DFT results

* spinel magnesium indium oxide, pressurized to 1.5 GPa: PET-MAD-S 1.6 (machine-learned potential) volume 12.6 Å³ per atom
* BaAl2ZrO6 in R32: PBE mean electron mass 0.88 electron masses
* stishovite (silica) in P4_2/mnm: PBEsol (remark: without LO-TO splitting) top optical phonon 926 cm⁻¹ [experiment: highest zone-centre phonon 966.2 cm⁻¹ (Raman)]
* ScAl3O6 in P-3m1, pressurized to 12 GPa: LDA hole mass (harmonic mean over directions) 0.814 m_e
* wurtzite cadmium selenide, +2% uniaxial deformation along [0001], cell otherwise fixed: PBE (remark: without LO-TO splitting) top optical phonon 165 cm⁻¹
* Bi3InS3Se3 in R3m: PBE+D3(BJ) lattice constant a 4.035 Å, lattice constant c 55.35 Å, density 6.862 g/cm³, mean distance to the nearest neighbour 2.788 Å
* BaAl2PbO6 in P4/mmm, pressurized to 1.5 GPa: PBE density of states within about 0.2 eV of the Fermi level 0.465 states/eV per atom
* CaZn3O4 in I-42m: TPSS energy of formation -1.77 eV per atom
* SnSiF8, 2D form: HSEsol calculated band gap 6.58 eV
* Mo3ReS8 in P-6m2, -3% uniaxial strain along [1-100]: PBE+D3(BJ) volume 16.8 Å³ per atom
* Al3InAs4 in P-43m: PBE (remark: doubtful) static permittivity 13.1
* CoPdAgIn in F-43m, pressurized to 4 GPa: PBEsol lowest optical phonon at the zone centre (negative if imaginary) 126.6 cm⁻¹
* KO3Br in R3m, ε_biax = -3% in the (0001) plane: PBE lowest optical phonon at the zone centre (negative if imaginary) 62.85 cm⁻¹, mean electronic relative permittivity 2.767, long-wavelength refractive index (mean over directions) 1.663, birefringence (extraordinary less ordinary index) -0.135 [experiment: unstrained KO3Br (trigonal, R3m): refractive index 1.599 (at 589 nm, along c)]
* ScBSF4 in F-43m: PBEsol density 3.434 g/cm³, mean distance to the nearest neighbour 1.813 Å, lattice constant a 6.817 Å, mean distance from the Sc site to its 16 nearest neighbours 2.867 Å
* TaSnS4, sheet, +2.4% biaxial strain in its plane: LDA density of states within about 0.2 eV of the Fermi level 0.418 states/eV per atom, mean in-plane stress, positive in tension 1.810 N/m
* AlIn3N4 in Cm, ε_biax = -1.5% in the (010) plane: PET-OMAD-S+D3(BJ) (machine-learned potential) energy relative to the unstrained cell 5.001 meV/atom, mean in-plane stress, positive in tension -3.754 GPa
* Na2FeCdAs2 in P-4m2, spin polarization neglected: PBE density of states within about 0.4 eV of the Fermi level 1.050 states/eV per atom
* TaNbCo6 in P4/mmm: PBEsol density of states within about 0.2 eV of the Fermi level 0.914 states/eV per atom
* ZrTi7N4 in Cm: PET-OMat-S (machine-learned potential) (remark: without LO-TO splitting) top optical phonon 627 cm⁻¹
* Ta2WMoS8 in Cm: r2SCAN+D3(BJ) shortest distance from W to its first shell of neighbours 2.412 Å, longest distance from W to its first shell of neighbours 2.420 Å
* Au3PdCu4Sn4 in Amm2: PBE density of states within about 0.4 eV of the Fermi level 0.299 states/eV per atom
* InGaZnO4 (IGZO) in R3m, (0001) plane strained biaxially by +1.6%, remaining dimensions unchanged: HSEsol calculated band gap 2.56 eV [experiment: unstrained InGaZnO4 (R-3m): band gap 3.5 eV (single crystal)]
* CdMnSe2 in Cm: revTPSS mean electron mass 0.18 electron masses
* Al2AsSb in P-4m2, ε_biax = -1% in the (001) plane: MACE-MPA-0 (machine-learned potential) lowest optical phonon at the zone centre (negative if imaginary) 81.53 cm⁻¹
* Zn2SeTe in R-3m: PW91 (remark: doubtful: it includes the strain energy of another functional's geometry) energy of formation -0.28 eV per atom
* Bi2Te3-type indium(III) telluride: r2SCAN+D3(BJ) volume 30.8 Å³ per atom [experiment: In2Te3 (F-43m): volume 35.18 Å³/atom (diffraction)]
* WGeSi in C2/m: PET-OMAD-S (machine-learned potential) bulk modulus 200 GPa
* NbP (niobium phosphide) in P-6m2: SCAN density of states within about 0.2 eV of the Fermi level 0.222 states/eV per atom
* TiS2 (titanium disulfide) in P-3m1, ε_biax = +3% in the (0001) plane: r2SCAN+rVV10 calculated smallest direct gap 0.495 eV
* MnGa2PbO6 in R-3, at 3 GPa: PBEsol largest spin moment on one atom 2.690 μB
* Mg3ZnS4 in C2/m: PBEsol volume 17.0 Å³ per atom
* InGa2Al3N6 in P3m1, -1% uniaxial strain along [0001]: PBE+D3(BJ) calculated smallest direct gap 1.327 eV